Calculations on Pt6SnBi in Cmcm with DFT-PBEsol yield a volume of 17.2 Å³ per atom.
With DFT (LDA), we obtain for Zr3Co4Si4 in Immm a volume of 13.4 Å³ per atom.
Calculations on BaMg2Ga2N4 in P4/m with r²SCANh yield a volume of 13.3 Å³ per atom.
With DFT-r2SCAN, we obtain for Y2MoO6 in P2/c a volume of 12.4 Å³ per atom. In experiments on Y2MoO6 (C2/c), the volume is 12.70 Å³/atom (diffraction).
Calculations on ScZr2VN4 in Cmmm with DFT-r2SCAN yield a volume of 11.3 Å³ per atom.
Calculations on ordered In0.75Ga1.25O3 in Ia-3d with DFT-r2SCAN yield a volume of 11.1 Å³ per atom.
With r²SCAN+rVV10, we obtain for BaCHF2 in P-3 a volume of 14.4 Å³ per atom.
Calculations on Cu15O14(O2) in P-1 with r²SCAN+U+rVV10 yield a volume of 10.0 Å³ per atom.
With r²SCAN+rVV10, we obtain for YAsS in Cmce a volume of 20.6 Å³ per atom.
With r²SCAN+rVV10, we obtain for Cs2Sb3As3Te in P-1 a volume of 39.4 Å³ per atom.
With r²SCAN+rVV10, we obtain for TlBiMn2O6 in R3 a volume of 14.5 Å³ per atom.
With DFT-r2SCAN, we obtain for CrRhTe2 in P-3m1 a volume of 21.5 Å³ per atom.
With DFT-r2SCAN, we obtain for Sc3TeS in P21/m a volume of 21.2 Å³ per atom.
Calculations on SrNb2O4 in Pbcm with DFT-r2SCAN yield a volume of 13.4 Å³ per atom.
Calculations on AcNi2As2 in P4/nmm with DFT-r2SCAN yield a volume of 18.0 Å³ per atom.
Calculations on ZrNbGa4 in Cmcm with DFT-r2SCAN yield a volume of 16.9 Å³ per atom.